Simulation summary

With r²SCAN+rVV10, we obtain for K<sub>6</sub>I<sub>3</sub>Br<sub>2</sub>Cl (#12) a calculated minimum direct band gap of 4.39 eV and a calculated energy gap including spin-orbit interaction of 4.08 eV.

Calculations on Fe<sub>2</sub>V<sub>3</sub>SbP<sub>6</sub>O<sub>24</sub> (#1) with hybrid DFT (HSE06) yield a calculated minimum direct band gap of 3.05 eV and a calculated energy gap including spin-orbit interaction of 3.04 eV.

Calculations on VCrLi<sub>4</sub>O<sub>6</sub> (#5) with r²SCAN+U yield a calculated minimum direct band gap of 1.25 eV.

With hybrid DFT (HSE06), we obtain for RuH<sub>2</sub>Cl<sub>6</sub> (#15) a calculated minimum direct band gap of 1.48 eV.

Calculations on ZrMnCu<sub>2</sub>S<sub>4</sub> (#121) with hybrid DFT (HSE06) yield a calculated minimum direct band gap of 2.35 eV.

With hybrid DFT (HSE06), we obtain for PaPO<sub>4</sub>F<sub>2</sub> (#59) a calculated minimum direct band gap of 5.21 eV, a calculated energy gap including spin-orbit interaction of 5.11 eV and a calculated E<sub>g</sub>^dir (with SOC) of 5.11 eV.

Calculations on dolomite-type SrSnB<sub>2</sub>O<sub>6</sub> with GW (G0W0@r²SCAN) yield a calculated minimum direct band gap of 7.45 eV, a Z(VBM) of 0.79, a quasiparticle renormalization factor Z at the CBM of 0.85, a calculated energy gap including spin-orbit interaction of 6.93 eV and a calculated E<sub>g</sub>^dir (with SOC) of 7.45 eV.

With hybrid DFT (HSE06), we obtain for Ce<sub>4</sub>N<sub>2</sub>Se<sub>3</sub> (#62) a calculated minimum direct band gap of 1.79 eV.

With hybrid DFT (HSE06), we obtain for Bi6SnSe10 (R-3m) a calculated minimum direct band gap of 0.74 eV, a calculated energy gap including spin-orbit interaction of 0.09 eV and a calculated E<sub>g</sub>^dir (with SOC) of 0.09 eV.

Calculations on half-Heusler IrTaGe with hybrid DFT (HSE06) yield a calculated minimum direct band gap of 2.48 eV, a calculated energy gap including spin-orbit interaction of 1.58 eV and a calculated E<sub>g</sub>^dir (with SOC) of 2.53 eV. Experiment gives IrTaGe (F-43m) a band gap of 1.64 eV (cubic half-Heusler (LiAlSi-type), ceramic, 300 K, UV-vis diffuse reflectance).

Calculations on Rb2ThS3 (C2/m) with hybrid DFT (HSE06) yield a calculated minimum direct band gap of 3.97 eV, a calculated energy gap including spin-orbit interaction of 3.81 eV and a calculated E<sub>g</sub>^dir (with SOC) of 3.93 eV.

Calculations on Ta<sub>3</sub>Ba<sub>2</sub>KO<sub>10</sub> (#123) with DFT (r2SCAN) yield a calculated minimum direct band gap of 2.91 eV and a calculated energy gap including spin-orbit interaction of 2.53 eV. In experiments on Ta3Ba2KO10 (phase not stated), the band gap is 3.5 eV (powder).

With GW (G0W0@r²SCAN), we obtain for HfOS (#198) a calculated minimum direct band gap of 5.11 eV, a Z(VBM) of 0.79, a quasiparticle renormalization factor Z at the CBM of 0.81, a calculated energy gap including spin-orbit interaction of 4.26 eV and a calculated E<sub>g</sub>^dir (with SOC) of 5.04 eV.

With hybrid DFT (HSE06), we obtain for BaZr<sub>4</sub>P<sub>6</sub>O<sub>24</sub> (#148) a calculated minimum direct band gap of 6.46 eV and a calculated energy gap including spin-orbit interaction of 6.43 eV.

With hybrid DFT (HSE06), we obtain for PtPd<sub>3</sub>Tl<sub>2</sub>S<sub>6</sub> (#164) a calculated minimum direct band gap of 1.85 eV, a calculated energy gap including spin-orbit interaction of 1.45 eV and a calculated E<sub>g</sub>^dir (with SOC) of 1.82 eV.

With hybrid DFT (HSE06), we obtain for CsGaSiO4 (P63) a calculated minimum direct band gap of 6.05 eV and a calculated energy gap including spin-orbit interaction of 6.02 eV.